Computed values

r2SCAN+SOC run on LaAg3Ga (Cm) (remark: doubtful: it relaxed to a cell whose proportions differ from the given one's by over 8%) finished: mean atomic volume = 21.6 Å^3/atom
DFT-r2SCAN run on LaCuO3 (R-3c) finished: density of electronic states g(E) within roughly 0.4 eV on either side of the Fermi level = 0.242 states/eV per atom
r2SCAN+D3(BJ) run on Cs3TaS2Se2 (Fmm2) finished: m_e* = 0.99 mₑ
DFT-HSE06 run on NbRu3Al2 (Cmmm) (remark: without LO-TO splitting) finished: highest-frequency Γ mode without LO–TO splitting = 355 1/cm
DFT-r2SCAN run on TaZrCrRu (P4mm) finished: calculated density = 10.92 g/cc, average nearest-neighbor distance ⟨d_NN⟩ = 2.729 Å, cell parameter a = 3.164 Å, c = 6.463 Å, average Zr-site bond length (14 nearest neighbors) = 2.971 Å
DFT-PBEsol run on Zr5Co (P4/mmm), [100], [001] shear strain component = +4.5% finished: lowest ω_opt(Γ) (< 0 if imaginary) = 60.64 1/cm
GFN1-xTB (tight binding) run on TiRu7 (P-6m2) finished: mean atomic volume = 14.3 Å^3/atom
r2SCAN+rVV10 run on SnWS4 (Cm) finished: average W-site bond length (6 nearest neighbors) = 2.420 Å
DFT-HSE06 run on Sr2SnO2SeS (Cm) (remark: doubtful: it includes the strain energy of another functional's geometry) finished: energy relative to the composition-weighted average of Sr2SnO2S2 and Sr2SnO2Se2 in their C2/m forms = 3.875 meV per atom
DFT (LDA) run on CoAuCu (P3m1) finished: calculated E_gap = 0.00 eV
HSE12 run on Sr2GeAl7 (P-4m2) finished: density of electronic states g(E) within roughly 0.2 eV on either side of the Fermi level = 0.197 states/eV per atom
DFT-PBEsol run on Sr2Ta2O7 (Cmcm), [100], [001] shear strain component = +2.25% finished: strain energy = 2.181 meV per atom, shear component of the stress tensor = 2.237 GPa
DFT-HSE06 run on ZrIr2Ni (P4/mmm) finished: lowest ω_opt(Γ) (< 0 if imaginary) = 140.0 1/cm
WC run on Na2InI3 (Immm) (remark: doubtful) finished: m_e* = 0.36 mₑ
PET-OMat-S+D3(BJ) (machine-learned potential) run on LiTlC (F-43m) finished: arithmetic mean of the Voigt and Reuss shear moduli = 60.77 GPa, polycrystalline Young's modulus (Hill) = 148.1 GPa, C11 = 199.1 GPa, C12 = 31.94 GPa, C44 = 48.98 GPa, Poisson's ratio (Hill) = 0.218
DFT-r2SCAN run on KZnAs (P63/mmc) finished: mean atomic volume = 26.2 Å^3/atom [experiment: volume = 26.43 Å³/atom (diffraction)]
LDA+U run on CuAgCoBr4 (I-4), +1.5% uniaxial deformation along [110] finished: largest local magnetic moment (spin contribution) = 2.625 μ_B
DFT-r2SCAN run on TiSe (P63/mmc), +1% uniaxial strain along [0001] finished: density of electronic states g(E) within roughly 0.2 eV on either side of the Fermi level = 0.588 states/eV per atom, mean Fermi velocity ⟨v_F⟩ = 2.440 10⁵ m/s, strain energy = 0.907 meV per atom, uniaxial tensile stress (negative in compression) = 1.894 GPa
DFT-HSE06 run on CuHg2GaTe3S (Cm), (001)-plane biaxial strain: +3.6% finished: calculated direct gap E_g,dir = 0.715 eV, strain energy = 11.17 meV per atom, half-trace of the in-plane stress tensor (compression negative) = 1.635 GPa
DFT-PBEsol run on In2Ga2As3Sb (P3m1), +1% biaxial strain in the (0001) plane finished: strain energy = 1.927 meV per atom, half-trace of the in-plane stress tensor (compression negative) = 1.122 GPa
HISS+SOC run on Mo2N (R-3m), under an applied pressure of 8 GPa finished: lowest ω_opt(Γ) (< 0 if imaginary) = 131.3 1/cm
DFT-HSE06 run on Sr4SeTe3 (Cmmm) finished: calculated E_gap = 2.51 eV
DFT-r2SCAN run on RbKO (R-3m) finished: cell parameter a = 4.610 Å, c = 23.18 Å, calculated density = 3.282 g/cc, average nearest-neighbor distance ⟨d_NN⟩ = 2.753 Å
DFT-r2SCAN run on LiZn2GaCd (I-4m2) finished: enthalpy of formation = 0.02 eV atom⁻¹